* tetragonal Ga4ZnPd3Sr2 (space group P-4m2, tetragonal): HSE06 calculated band gap 0.0 eV
* Zn5S2SeTe2 (space group I-4m2), (100) surface, 4.0 Å film: PBEsol calculated band gap 1.7 eV
* LaScTi2O6 (space group R3): r2SCAN+rVV10 calculated band gap 0.0 eV
* monoclinic Sb4Se4TeS (space group C2/m, monoclinic): HSE06+D3(BJ) calculated band gap 0.3 eV
* tetragonal TaZr4N4 (space group I4/m, tetragonal), (001) surface plane, slab thickness = 4.6 Å: HISS calculated band gap 0.0 eV
* monoclinic Sr6Te3S2Se (space group C2, monoclinic): PBEsol calculated band gap 1.7 eV
* tetragonal Mo3WNb (space group I4mm, tetragonal), (100) surface plane, slab thickness = 7.9 Å: r2SCAN+SOC calculated band gap 0.0 eV
* tetragonal In4Ti2Dy (space group I4/mmm, tetragonal): EV93 calculated band gap 0.0 eV
* tetragonal La2MgSiO6 (space group I4/m, tetragonal): PBEsol calculated band gap 3.4 eV
* zinc-blende LiCl: PBEsol calculated band gap 5.9 eV; vs experiment: LiCl (Fm-3m): band gap = 9.5 eV (approximate, exciton absorption not clearly separated, optical absorption)
* trigonal TiHf2SiC4 (space group P3m1, trigonal), (11-20) surface plane, slab thickness = 8.5 Å: PBEsol calculated band gap 0.7 eV
* rhombohedral AlZnSrBa (space group R3m, rhombohedral), (11-20) surface plane, slab thickness = 6.7 Å: PBEsol calculated band gap 0.0 eV
* orthorhombic AlIn2NP2 (space group Imm2, orthorhombic): HSE06 calculated band gap 0.7 eV
* monoclinic Sn2HfS2Se4 (space group Cm, monoclinic): mTASK calculated band gap 1.0 eV
* triclinic ordered SnS1.5Se0.5 (space group P-1, triclinic), 2D slab, 2-layer stack: HSE06+D3 calculated band gap 2.0 eV
* orthorhombic SnS (space group Cmc2_1, orthorhombic), 2D slab, thickness 1 layer: rVV10 calculated band gap 1.5 eV; vs experiment: SnS (orthorhombic monolayer, Pnma): optical gap = 1.4 eV (monolayer, UV-visible absorption)
* monoclinic ZrRb2Cl4Br2 (space group C2/m, monoclinic), (010) surface plane, slab thickness = 3.6 Å: r2SCAN+SOC calculated band gap 3.7 eV; vs experiment: bulk ZrRb2Cl4Br2 (alloy, Fm-3m): optical gap = 3.78 eV (optical band gap)
* rhombohedral Cu2Ag3 (space group R-3m, rhombohedral), (11-20) surface plane, slab thickness = 11.1 Å: r2SCAN calculated band gap 0.0 eV
* wurtzite CdO (space group P6_3mc, hexagonal), (11-20) surface plane, slab thickness = 3.6 Å: HSEsol calculated band gap 2.5 eV; vs experiment: CdO (Fm-3m): optical gap = 2.3 eV (undoped)
* tetragonal Fe4RuV5 (space group P4/mmm, tetragonal), (110) surface plane, slab thickness = 8.1 Å: PBEsol calculated band gap 0.0 eV
* Na2TlAs (space group P21/m): HSE06 calculated band gap 0.5 eV
* monoclinic Pt2TiTa2Se10 (space group Cm, monoclinic): rVV10 calculated band gap 0.0 eV
* monoclinic ordered Sn0.4Ge0.6Te (space group Cm, monoclinic): HISS calculated band gap 0.6 eV
* ScInN2 (space group Pmma), (010) surface, 8.1 Å film: HSE06 calculated band gap 0.7 eV